Calculated properties

tetragonal WMoSi4 (P4/mmm, no. 123), (110) facet, 9.0 Å film by SevenNet-l3i5 (machine-learned potential) => surface energy 1.62 J/m²
SnGeSeTe (Pm) by HSE06@PBE => calculated widest gap near the Fermi level 0.850 eV, calculated gap between filled and empty levels 0.850 eV
GaAlAs2 (Cm), (010) surface, 6.0 Å film by PBE => calculated band gap 0.26 eV
TaWSe4 (C2/m) by LDA (remark: doubtful) => density of states within about 0.4 eV of the Fermi level 0.455 states/eV per atom
NiCuAl (Imm2), (010) surface, 5.0 Å film by AM05 => work function 4.16 eV
rhombohedral Al2TeSe (R3m, no. 160), 2D slab, 2 layers by HSE06@PBE (remark: doubtful) => ionization potential 5.76 eV
CsRbLiInCl6 (F-43m), Ti substituting for In, 1 in 4 by PBEsol => largest spin moment on one atom 0.847 μB
orthorhombic TiNbGe4 (F222, no. 22), (110) facet, 4.3 Å film by r2SCAN (remark: doubtful: it includes the strain energy of another functional's geometry) => surface energy 1.30 J/m²
hexagonal BP (P-6m2, no. 187), 2D slab, 2 layers by rev-vdW-DF2 => calculated band gap 0.79 eV [observed: bulk BP (F-43m): band gap 2.0 eV (300 K)]
alpha-GaF3, point defect Fe_Ga, 1 in 8 by LAK => calculated widest gap near the Fermi level 3.382 eV, calculated gap between filled and empty levels 3.382 eV [observed: undoped GaF3 (rhombohedral, R-3c): band gap 9.6 eV]
tetragonal Ge2SiN4 (I-42d, no. 122), point defect V_Si^{×}, 28-atom cell by PBE => net spin moment of the cell 4.001 μB, largest spin moment on one atom 0.486 μB
orthorhombic GeS (Pnma, no. 62), 2D slab, 2 layers by LDA => electron affinity 3.75 eV [observed: GeS (Pnma): electron affinity 4.11 eV (photoemission ionisation energy minus band gap)]
monoclinic HfZrO4 (Pc, no. 7), (010) facet, 5.2 Å film by PBE0@PBE => ionization potential 8.92 eV
tetragonal IrPtO4 (P-421m, no. 113), (100) facet, 9.1 Å film by PBE => density of states within about 0.2 eV of the Fermi level 0.608 states/eV per atom
rutile VO2 (P42/mnm), (001) surface, 4.3 Å film by MACE-MPA-0 (machine-learned potential) => surface energy 1.39 J/m²
tetragonal PbGe3Se4 (I4/mmm, no. 139) by LDA => energy of formation -0.26 eV per atom
orthorhombic ZrTiSi2 (Pmn21, no. 31), (100) facet, 5.6 Å film by RPBE => work function 3.76 eV
tetragonal NaLaHfSnO6 (I-4, no. 82) by HSE03 => calculated band gap 5.58 eV
orthorhombic TiNbMo2 (Imm2, no. 44), (010) facet, 8.8 Å film by PBE (remark: doubtful: it includes the strain energy of another functional's geometry) => surface energy 2.38 J/m²
TiMo2RuN2 (Imm2), (100) surface, 6.3 Å film by PBEsol => calculated band gap 0.00 eV
monoclinic GeSi3 (P2/m, no. 10), (001) facet, 6.7 Å film, hydrogen-capped by PBE0@PBE => electron affinity 2.94 eV
Ba2Ca2TiRuO8 (Amm2) by PBEsol (remark: doubtful: it includes the strain energy of another functional's geometry) => energy of mixing from BaCaRuO4 and BaCaTiO4 in the I4mm structure -2.699 meV/atom
monoclinic Ti5NbN6 (C2/m, no. 12), (100) facet, 9.0 Å film by PBEsol => work function 3.32 eV
orthorhombic tridymite (SiO2) (C2221, no. 20), (110) facet, 13.2 Å film by HSE06@PBE => calculated band gap 3.47 eV [observed: bulk SiO2 (amorphous, fused silica): band gap 9.0 eV (298 K)]
trigonal SnPt2Se6 (P-3m1, no. 164) by r2SCAN+D3(BJ) => density of states within about 0.4 eV of the Fermi level 0.114 states/eV per atom
orthorhombic GaAl2AsSb2 (Imm2, no. 44), (010) facet, 19.1 Å film by rSCAN => ionization potential 5.05 eV
rhombohedral NaBiSSe (R3m, no. 160) by AM05 (remark: without LO-TO splitting) => top optical phonon 223 cm⁻¹
Ti2SiGe (C2/m) by rSCAN => density of states within about 0.4 eV of the Fermi level 0.568 states/eV per atom
monoclinic Na3BiO4 (P2/c, no. 13), point defect Ag_Na (site 3 of 3), 1 in 12 by PET-OMat-S (machine-learned potential) => substitution energy 2.74 eV
orthorhombic BaSrBi (Imm2, no. 44) by PBEsol (remark: doubtful) => shear modulus (Hill average) 16.37 GPa, Young's modulus (Hill average) 40.56 GPa, Poisson's ratio (Hill average) 0.239, longitudinal speed of sound in a polycrystal 2.845 km/s, transverse speed of sound in a polycrystal 1.666 km/s, elastic Debye temperature 159.8 K
rhombohedral LiAlPI (R3m, no. 160) by LDA (remark: doubtful: the average over energy may be far from the value at the Fermi level itself, and can even change the other way) => density of states within about 0.4 eV of the Fermi level 0.218 states/eV per atom
tetragonal Hf2Ga (I4/mcm, no. 140) by PBEsol (remark: doubtful: it includes the strain energy of another functional's geometry) => energy of formation -0.41 eV per atom